DFT results

Compound	Symmetry	System	lab value	Functional	Remark	Result
aluminum arsenate (AlAsO4)	I41/amd	-	-	SevenNet-0 (machine-learned potential)	-	frequency of the lowest Γ-point optical mode (negative values denote imaginary frequencies) -133.4 cm^-1
Cu8NbTaTi2	C2/m	-	-	r²SCAN	-	cell parameter a 8.485 Å; b 5.084 Å; lattice parameter c 8.483 Å; mass density 9.200 g/cm3; avg. NN distance r_NN 2.477 Å; β (conventional cell) 120.0 deg
NiFeZrSi2	I-4m2	-	-	GGA-PBEsol	without LO-TO splitting	highest Γ-point phonon frequency 509 cm^-1
GaAl3C2O2	Fmm2	+1.6% uniaxial deformation along [010]	-	r2SCAN+SOC	-	strain energy 2.063 meV per atom; axial stress under uniaxial loading (tensile positive) 3.589 GPa
L12 FePd3	Pm-3m	+1.5% biaxial strain in the (110) plane	unstrained FePd3 (Cu3Au type, Pm-3m): ordered moment = 2.7 μB (for Fe)	GGA-PBEsol	-	density of states within about 0.2 eV of the Fermi energy 0.916 states/eV per atom; average v_F 2.931 10⁵ m/s; spin polarization P close to the Fermi level -48.75 %; highest spin magnetic moment among all atomic sites 3.345 Bohr magnetons; strain energy 6.773 meV per atom; average in-plane stress (σ_xx + σ_yy)/2 (tensile > 0) 5.069 GPa
WC-type zirconium monotelluride	-	-	volume = 23.68 Å³/atom (diffraction)	DFT-LDA	-	volume 22.6 Å^3/atom
V2NbC	Cmcm	-	-	optB88-vdW	-	ΔE_f -0.38 eV atom⁻¹
Pt5PdTa4	Amm2	-	-	DFT-LDA	-	density of states within about 0.4 eV of the Fermi energy 0.616 states/eV per atom
MgYAuGa	F-43m	-1% uniaxial strain along [110]	-	HSE	-	volume 20.4 Å^3/atom
CaSrZnN2	I4mm	-	-	HSE	-	calculated minimum direct energy gap 1.729 eV
TaW5Mo2	I4/mmm	-	-	SCAN+rVV10	-	ΔE_f -0.06 eV atom⁻¹
AlGaB2N4	R3m	-	-	GGA-PBEsol	-	ΔE_f -0.84 eV atom⁻¹
Sc2CaSnO6	R3	-	-	MACE-MPA-0 (machine-learned potential)	-	C44 68.15 GPa; Poisson's ratio from the Hill-averaged bulk and shear moduli 0.296; aggregate compressional wave velocity V_P 7.299 km/s; transverse sound velocity v_t of the polycrystalline aggregate 3.930 km/s; θ_D from the mean sound velocity 557.5 K
In3BN4	P-43m	-	-	vdW-DF3-opt2	-	ΔE_f -0.07 eV atom⁻¹
CaAgSb	P63mc	-	CaAgSb (Pnma): volume = 24.75 Å³/atom (diffraction)	r²SCAN	-	volume 25.1 Å^3/atom
Cs3RbPd2Te4	C2	at 2 GPa	-	r²SCAN	-	d_max from Pd to its first coordination shell 2.660 Å; dilatation ΔV/V -7.324 %
RhMgLiH6	F-43m	-	-	r²SCAN	-	frequency of the lowest Γ-point optical mode (negative values denote imaginary frequencies) -153.5 cm^-1; direction-averaged optical dielectric constant 4.497; n_∞ (orientational average) 2.121; birefringence Δn (n_e − n_o) 0.000
Al2GaScN4	Cmmm	under 8 GPa	-	r²SCAN	-	average lattice thermal conductivity at room temperature 20.03 W/mK; average κ_L at room temperature (isotopically pure) 20.17 W/mK
Ni4CaS4O4	C2/m	-	-	GGA-PBEsol	-	density of states within about 0.4 eV of the Fermi energy 0.483 states/eV per atom; Voigt–Reuss–Hill shear modulus 34.22 GPa; Hill Young's modulus E_H 91.99 GPa; maximum zone-centre phonon frequency ω_max of the modelled cell 668.8 cm^-1; Poisson's ratio from the Hill-averaged bulk and shear moduli 0.344; aggregate compressional wave velocity V_P 5.638 km/s
Cu2ZnGeS2Se2	Fmm2	-	-	r2SCAN+D3(BJ)-ATM	-	volume 19.8 Å^3/atom
barium orthostannate (Ba2SnO4)	Pbam	-	-	HSE12	-	transverse sound velocity v_t of the polycrystalline aggregate 2.493 km/s; θ_D from the mean sound velocity 325.9 K
Sn2AsSe	R-3m	-	-	HISS	-	calculated VBM–CBM gap 0.00 eV
Cd2RbBO3Cl2	R32	-	-	r²SCAN	-	volume 25.5 Å^3/atom
PtRh	P4/mmm	-	-	DFT-LDA	-	volume 14.0 Å^3/atom